Computed values

According to HSE06, triclinic CrZnY₂O₆ [P1̄] has a calculated minimum direct energy gap of 2.31 eV.
At the r2SCAN level, tetragonal Ag₂Cs₃Cl₂F₅ [I4/mmm] shows a magnetization M of 0.0 Bohr magnetons per atom.
At the r2SCAN+U level, tetragonal AlFeSrO₄ [I4̄] shows a C16 of -9.0 GPa.
According to r2SCAN, cubic CdHg₂Th [Fm3̄m] has a reflectivity for light of wavelength 450 nm of 51 %, a reflectivity for light of wavelength 550 nm of 56 %, a reflectivity for light of wavelength 633 nm of 58 % and a reflectivity for light of wavelength 650 nm of 58 %.
According to r2SCAN+U, triclinic Rb₇EuFe₆O₃₄P₈ [P1̄] has a shear modulus of 24.2 GPa, a Young's modulus of elasticity of 62.6 GPa, a Poisson's ratio ν of 0.29, a ρ_calc of 3.76 g/cm³, a hydrostatic bulk modulus of 50.0 GPa and a universal elastic anisotropy index of 1.2.
According to r2SCAN, tetragonal Pt₃PdNi₄ [P4/mmm] has a Vzz(Pd) of -1.64 ×10²¹ V/m², an electric field gradient asymmetry η at the palladium nucleus of 0.00, a Pd NQCC (absolute value) of 26.2 MHz and a maximum palladium nuclear quadrupole resonance (NQR) frequency of 7.87 MHz.
According to r2SCAN, orthorhombic Zn₂Mg₉Sr₃ [Immm] has a number of electrons in occupied 3d states per Zn atom of 10 and a band center ε_3d − EF of occupied Zn states of -7.21 eV.
According to r2SCAN, hexagonal GaMgSc [P6₃/mmc] has an imaginary part of the interband dielectric function at 3 eV of 14 and an imaginary part of the interband dielectric function at 5 eV of 6.5.
According to r2SCAN, CaYPt [C2/m] has a product of resistivity and electron mean free path along the least favourable axis of 23.0 ×10⁻¹⁶ Ω m².
At the HSE06 level, orthorhombic Ba₄PI₃ [Cmmm] shows a calculated bandgap of 0.0 eV.
According to r2SCAN+rVV10, triclinic C₂₈H₄₀O₂ [P1̄] has an average net Bader charge per C atom of 0.06 e, an average net Bader charge per H atom of 0.01 e and an average net Bader charge per O atom of -1.15 e.
At the r2SCAN level, hexagonal Al₅InCa₄Sr [P6̄m2] shows a ratio of absorption cross-section to particle volume for a small sphere suspended in water at wavelengths of 400 to 700 nm of 19 μm²/μm³ and a ratio of absorption cross-section to particle volume for a small sphere suspended in water at wavelengths of 700 to 1350 nm of 6.4 μm²/μm³.
At the r2SCAN+rVV10 level, triclinic Rb₂GeOSe₂ [P1̄] shows a calculated bandgap of 2.7 eV.
At the r2SCAN+rVV10 shifted to the HSE06 gap level, tetragonal TlGaSe₂ (thallium gallium diselenide) [I4/mcm] shows a refractive index at 589 nm (E ⊥ c) of 3.34 and a refractive index nc at 589 nm of 3.41. Experimentally, TlGaSe2 (C2/c) has a refractive index of 2.8 (in the basal plane, 300 K, Wemple-DiDomenico fit to the index from reflection and transmission) and a refractive index of 2.9 (single crystal, at 633 nm, light polarisation listed as parallel, [001] acoustic wave).
According to r2SCAN, orthorhombic Zn₅Zr₆Hf [Immm] has a ratio of absorption cross-section to particle volume for a small sphere suspended in water at wavelengths of 400 to 700 nm of 16 μm²/μm³ and a ratio of absorption cross-section to particle volume for a small sphere suspended in water at wavelengths of 700 to 1350 nm of 4.9 μm²/μm³.
According to r2SCAN, tetragonal AlPtRhMn [I4̄m2] has a log-log slope of magnetic moment versus volume of 0.41 and a hydrostatic bulk modulus of 197 GPa.